{"compound": "α-LiZnPO4", "method": "PBE+D3", "electronic permittivity": 2.71}
{"compound": "hexagonal YInO3", "space_group": "P63cm, #185", "method": "revPBE", "electronic permittivity": 4.45}
{"compound": "α-SnS", "system": "on the r2SCAN+rVV10 structure", "measured": "electronic permittivity 14 (single crystal, along c, 300 K, oscillator fit to polarised far-infrared reflectivity)", "method": "HSE06", "remark": "on the structure from r²SCAN+rVV10", "electronic permittivity": 11.9}
{"compound": "Y3Fe5O12", "space_group": "Ia-3d, #230", "system": "on the r2SCAN+D3 structure", "measured": "electronic permittivity 5 (garnet, approximate value)", "method": "HSE06", "remark": "on the structure from r²SCAN+D3", "electronic permittivity": 4.61}
{"compound": "Dy3Ga5O12 garnet", "method": "PBE0", "electronic permittivity": 3.66}
{"compound": "beta-Bi2Mo2O9", "method": "revPBE+D3", "remark": "D3 may have made this false", "electronic permittivity": 5.34}
{"compound": "Yb-211 (BaYb2CuO5)", "method": "B3LYP", "electronic permittivity": 4.30}
{"compound": "BeTe", "space_group": "F-43m, #216", "measured": "electronic permittivity 7 (zinc blende, 298 K, infrared reflection)", "method": "r²SCAN", "electronic permittivity": 6.88}